| Compound | Symmetry | System | Theory | Remark | Result | measured |
|---|---|---|---|---|---|---|
| Cu2MgSnS4 | I-4 | - | PET-OMat-S (machine-learned potential) | - | volume 21.0 Å³ per atom | - |
| WNi2Al | Fm-3m | at 4 GPa | AM05 | - | density of states within about 0.2 eV of the Fermi level 0.639 states/eV per atom | - |
| InAlMgO4 | R3m | - | SevenNet-l3i5 (machine-learned potential) | - | elastic constant C44 64.12 GPa; Poisson's ratio (Hill average) 0.321; longitudinal speed of sound in a polycrystal 7.016 km/s; transverse speed of sound in a polycrystal 3.604 km/s; elastic Debye temperature 531.8 K | - |
| manganese cobalt arsenide MnCoAs | P4/nmm | (001) biaxial strain, ε = +2% | GGA-PBEsol | - | volume 13.0 Å³ per atom | - |
| yttrium indium aluminum nitride Y3InAlN5 | Cm | - | GGA-PBEsol | - | calculated band gap 1.85 eV | - |
| Pt4Se3S3Te2 | - | sheet | r²SCAN | doubtful | ionization energy 5.03 eV | - |
| scandium indium aluminum nitride ScInAl2N4 | P3m1 | using the ScGaAl2N4 cell parameters | PBEsol0 | - | calculated band gap 3.70 eV | - |
| SnO2 | P3221 | - | GGA-PBE | doubtful | hole mass (harmonic mean over directions) 3.971 m_e | - |
| zinc cadmium telluride ZnCd5Te6 | P31m | (0001) biaxial strain, ε = -2% | GGA-PBEsol | - | volume 32.3 Å³ per atom | - |
| WSeTe | P-6m2 | +3% biaxial strain parallel to (0001), zero out-of-plane strain | PBE+D3(BJ) | doubtful | electron effective mass 0.44 electron masses | - |
| indium gold phosphide In4Au3P7 | R3m | - | GGA-PBE | - | density of states within about 0.4 eV of the Fermi level 0.448 states/eV per atom | - |
| chalcopyrite CuTlSe2 | - | - | GGA-PBEsol | - | volume 25.2 Å³ per atom | volume = 24.81 Å³/atom (diffraction) |